First-principles data

Formula  Space group  System  Method  Result  lab value
SrZn4Si3  P4/mmm  -  r2SCAN  lattice parameter a 4.330 Å; c-axis lattice parameter 7.710 Å  -
Zr<sub>2</sub>Zn<sub>2</sub>GaAl  P-6m2  -  r2SCAN  lattice parameter a 4.293 Å; c-axis lattice parameter 6.481 Å; volumetric mass density 6.581 g/cc; average nearest-neighbor distance 2.639 Å; minimum distance between any two atoms 2.478 Å  -
Mg<sub>3</sub>Cd<sub>2</sub>Zn<sub>3</sub>S<sub>8</sub>  Pm  -  r2SCAN  lattice parameter a 6.876 Å; cell parameter along the b axis 3.966 Å; c-axis lattice parameter 13.00 Å  -
Fe<sub>2</sub>Co<sub>2</sub>PtNi<sub>7</sub>  P4/mmm  Pb-for-Pt substitution (Pb<sub>Pt</sub>), 1 out of 4  r2SCAN  lattice parameter a 3.564 Å; c-axis lattice parameter 10.72 Å; mean dopant–neighbour distance over the 12 closest atoms 2.626 Å; volumetric strain based on volume per atom 1.051 %  -
Sn<sub>2</sub>Si<sub>5</sub>Ge<sub>7</sub>  P1  P-for-Ge substitution (P<sub>Ge</sub>) (site 2 of 7), 1 out of 14  r2SCAN  lattice parameter a 4.035 Å; cell parameter along the b axis 9.011 Å; c-axis lattice parameter 9.867 Å; mean dopant–neighbour distance over the 4 closest atoms 2.463 Å; volumetric strain based on volume per atom -0.589 %  -
LaAsS  Pnma  -  r2SCAN  lattice parameter a 17.81 Å; cell parameter along the b axis 3.976 Å; c-axis lattice parameter 4.079 Å  -
Sc4Zr  I4/m  -  r2SCAN  lattice parameter a 7.296 Å; c-axis lattice parameter 4.584 Å; volumetric mass density 3.689 g/cc; average nearest-neighbor distance 3.207 Å; minimum distance between any two atoms 3.204 Å  -
Ti<sub>5</sub>Al<sub>2</sub>CN<sub>2</sub>  R-3m  Bi-for-Ti substitution (Bi<sub>Ti</sub>) (next to 6 N), 1 out of 20  r2SCAN  lattice parameter a 3.055 Å; c-axis lattice parameter 48.68 Å; mean dopant–neighbour distance over the 6 closest atoms 2.358 Å; volumetric strain based on volume per atom 3.692 %  -
CoPtCu2  P4mm  Pd substituting for Pt, 1 in 8  r2SCAN  lattice parameter a 2.672 Å; c-axis lattice parameter 6.965 Å; mean dopant–neighbour distance over the 12 closest atoms 2.645 Å; volumetric strain based on volume per atom -0.098 %  -
BaMnP2O7  P-1  -  HSE06  lattice parameter a 5.463 Å; cell parameter along the b axis 7.374 Å; c-axis lattice parameter 7.624 Å  -
MnZnTi2O6  R3  In substituting for Zn, 1 in 4  r2SCAN  lattice parameter a 5.124 Å; c-axis lattice parameter 14.12 Å; mean dopant–neighbour distance over the 6 closest atoms 2.175 Å; volumetric strain based on volume per atom 1.678 %  -
Ca<sub>2</sub>Pt<sub>2</sub>In<sub>3</sub>Sn  Cm  -  r2SCAN  lattice parameter a 10.66 Å; cell parameter along the b axis 4.437 Å; c-axis lattice parameter 7.660 Å; lattice angle β of the conventional cell 90.36 deg  -
Ga3AlN2P2  P1  -  r2SCAN  lattice parameter a 3.498 Å; cell parameter along the b axis 6.103 Å; c-axis lattice parameter 12.00 Å  -
A15 Nb<sub>3</sub>Ir  -  Lu-for-Ir substitution (Lu<sub>Ir</sub>), 6.25% Lu doping  r2SCAN  lattice parameter a 5.163 Å; mean dopant–neighbour distance over the 12 closest atoms 2.959 Å; volumetric strain based on volume per atom 0.804 %  -
Sc<sub>4</sub>AsSb<sub>2</sub>Bi  P2/m  -  r2SCAN  lattice parameter a 7.119 Å; cell parameter along the b axis 4.099 Å; c-axis lattice parameter 7.143 Å  -
Pt<sub>2</sub>Ni<sub>2</sub>GeSi  P4mm  -  r2SCAN  lattice parameter a 3.592 Å; c-axis lattice parameter 6.094 Å  -
Pb<sub>2</sub>TiNbO<sub>6</sub>  P4/mmm  -  r2SCAN  lattice parameter a 4.003 Å; c-axis lattice parameter 7.993 Å  -
Zn₂Cd₂SSeTe₂  P-4  -  HSE06  lattice parameter a 6.045 Å; c-axis lattice parameter 12.20 Å; volumetric mass density 5.378 g/cc; average nearest-neighbor distance 2.535 Å; average bond length from Cd to its 4 closest atoms 2.706 Å  -
3C-BaOsO<sub>3</sub>  -  -  r2SCAN  lattice parameter a 4.027 Å  a = 4.026 Å (polycrystal)
Ag<sub>2</sub>La<sub>4</sub>HgSn  Pmmm  Pb-for-Sn substitution (Pb<sub>Sn</sub>), 1 out of 4  r2SCAN  lattice parameter a 3.810 Å; cell parameter along the b axis 7.753 Å; c-axis lattice parameter 7.889 Å; mean dopant–neighbour distance over the 14 closest atoms 3.612 Å; volumetric strain based on volume per atom 0.301 %  -
Sc<sub>2</sub>ZnN  Cmcm  -  r2SCAN  lattice parameter a 3.181 Å; cell parameter along the b axis 17.02 Å; c-axis lattice parameter 4.450 Å; volumetric mass density 4.668 g/cc; average nearest-neighbor distance 2.313 Å; minimum distance between any two atoms 2.202 Å  -
Na<sub>3</sub>Ca<sub>3</sub>AlAs<sub>4</sub>  P6<sub>3</sub>mc  P-for-As substitution (P<sub>As</sub>) (4-fold site), 1 out of 16  r2SCAN  lattice parameter a 9.384 Å; c-axis lattice parameter 7.176 Å; average distance from the impurity site to its closest neighbour 2.421 Å; volumetric strain based on volume per atom -0.396 %  -
Y2Pt3CuGa4  P-4m2  -  r2SCAN  lattice parameter a 4.124 Å; c-axis lattice parameter 10.63 Å  -
CoPtCuAl<sub>5</sub>  P4mm  -  r2SCAN  lattice parameter a 2.860 Å; c-axis lattice parameter 13.51 Å; volumetric mass density 6.803 g/cc; average nearest-neighbor distance 2.582 Å; minimum distance between any two atoms 2.432 Å  -